Simulation summary

Q: What does PBE0 give for the point defect V_Ge⁰ in beta-germanium nitride (space group P63/m, No. 176) (28-atom supercell)?
A: The calculated gap between filled and empty levels is 2.200 eV, the net spin moment of the cell is 4 μB and the largest spin moment on one atom is 0.639 μB.

Task: estimate the LDA result for LuIn3(111) surface (space group Pm-3m, No. 221) (10.3-Å-thick slab) (remark: doubtful).
Answer: density of states within about 0.2 eV of the Fermi level 0.483 states/eV per atom

Q: What does PBEsol give for Ge5Sn(11-20) surface (space group P3m1, No. 156) (8.2 Å thick hydrogen-passivated film)?
A: The ionization potential is 4.4 eV.

Q: What does PW91 give for Mg2Cd2SnSiO8 (space group Imm2, No. 44) (remark: doubtful: it includes the strain energy of another functional's geometry)?
A: The formation energy is -1.9 eV per atom.

Task: estimate the LDA result for Zr2TaNbN4 (space group Pmm2) (remark: doubtful: it includes the strain energy of another functional's geometry).
Answer: formation energy -1.8 eV per atom

Task: estimate the optB86b-vdW result for zinc aluminate spinel (space group Fd-3m, No. 227).
Answer: calculated band gap 4.1 eV

Task: estimate the r2SCAN+rVV10+SOC result for the point defect V_Sb⁰ (site 1 of 6) in Ga3AlSb4 (space group Cm, No. 8) (32-atom supercell, referenced to the pure elements) (remark: doubtful: it includes the strain energy of another functional's geometry).
Answer: formation energy 3.2 eV

When SnO (P4/nmm) is measured, the volume is 17.46 Å³/atom (diffraction).
Task: estimate the PBE+D3(BJ) result for α-tin monoxide.
Answer: volume 18 Å³ per atom

Task: estimate the PBEsol result for a 2D sheet of MgCdI4.
Answer: ionization potential 6.3 eV

Measurements on NaNO2 (Imm2) find a volume of 13.00 Å³/atom (30 K, diffraction).
Task: estimate the PBE result for ferroelectric sodium nitrite.
Answer: volume 14 Å³ per atom

Q: What does HSE06@PBE give for the (010) surface of CsInTe3 (space group P21/c) (6.6 Å film)?
A: The ionization potential is 5.0 eV.

Q: What does PBE+D3(BJ) give for a 2D sheet of In2SeS (space group R3m, No. 160) (4-layer slab) (remark: doubtful)?
A: The ionization potential is 5.9 eV.

Q: What does LDA give for a 2D sheet of hexagonal zinc indium sulfide (space group P63mc, No. 186) (layer count 1) (remark: doubtful)?
A: The work function is 6.7 eV.

Task: estimate the LDA result for TiGeO4(010) surface (space group Cmmm, No. 65) (9.6-Å-thick slab).
Answer: electron affinity 7.0 eV

Q: What does LDA give for a 2D sheet of Bi3SbTe6 (space group Cm, No. 8) (layer count 1)?
A: The calculated band gap is 0.8 eV.

Task: estimate the HSE06@PBE result for Ba6SiGeO10 (space group I-42m, No. 121).
Answer: calculated band gap 5.0 eV

Task: estimate the PBE result for NaCrSSe(11-20) surface (space group R3m, No. 160) (5.5-Å-thick slab).
Answer: surface energy 0.7 J/m²

Q: What does PBEsol give for Co2NiSi6 (space group I4/mmm, No. 139) (remark: doubtful: it includes the strain energy of another functional's geometry)?
A: The formation energy is -0.5 eV per atom.

Task: estimate the PBEsol result for Ge2BiSbTe5(010) surface (space group Cm, No. 8) (6.0-Å-thick slab).
Answer: electron affinity 3.9 eV

Q: What does PBEsol give for GeSiO4 (space group P-421m, No. 113)?
A: The calculated widest gap near the Fermi level is 2.829 eV and the calculated gap between filled and empty levels is 2.829 eV.

Q: What does PET-OMAD-S (machine-learned potential) give for WMo(010) surface (space group Cmme, No. 67) (8.9-Å-thick slab)?
A: The surface energy is 3.2 J/m².

Q: What does r2SCAN+SOC give for Sr4In2PN (space group Amm2)?
A: The density of states within about 0.2 eV of the Fermi level is 0.461 states/eV per atom.

Q: What does PBE give for the point defect As_Ge (next to 2 Ge and 2 Sn) in Ge3Sn (space group C2/m, No. 12) (1-in-24 replacement)?
A: The density of states within about 0.4 eV of the Fermi level is 0.167 states/eV per atom.

Task: estimate the PBEsol result for Nb2CrCo3 (space group P63/mmc, No. 194).
Answer: density of states within about 0.4 eV of the Fermi level 1.237 states/eV per atom

Task: estimate the LDA (VWN) result for ε-iron(11-20) surface (7.3-Å-thick slab) (remark: doubtful).
Answer: density of states within about 0.2 eV of the Fermi level 2.186 states/eV per atom

Task: estimate the optB86b-vdW result for SnGe (space group Fmmm, No. 69).
Answer: density of states within about 0.2 eV of the Fermi level 0.381 states/eV per atom and mean Fermi velocity 9.027 10⁵ m/s

Q: What does PBE give for Zn3CdSe4 (space group P-43m)?
A: The formation energy is -0.7 eV per atom.

Task: estimate the PBE result for PtPdSi2(010) surface (space group P21/m, No. 11) (7.1-Å-thick slab).
Answer: mean distance to the nearest neighbour 2.403 Å, distance between the film's outermost nuclei 5.271 Å and shortest distance between two atoms 2.363 Å

Q: What does PBEsol give for hexagonal Laves phase ZrOs2(10-10) surface (4.5-Å-thick slab)?
A: The surface energy is 3.0 J/m².

Task: estimate the PBEsol result for a neutral Bi vacancy (site 2 of 2) in Ag2BiO3 (space group Pc) (24-atom cell) (remark: doubtful: the moment doesn't fit the electron count, so bands are partly filled on this k-mesh).
Answer: net spin moment of the cell 0.528 μB and largest spin moment on one atom 0.101 μB

Task: estimate the r2SCAN result for Cd4MgZn3Se3Te5 (space group Pm, No. 6).
Answer: volume 30 Å³ per atom

Q: What does PBE give for the (111) surface of L12 PdNi3 (space group Pm-3m) (6.3 Å film)?
A: The calculated band gap is 0.0 eV.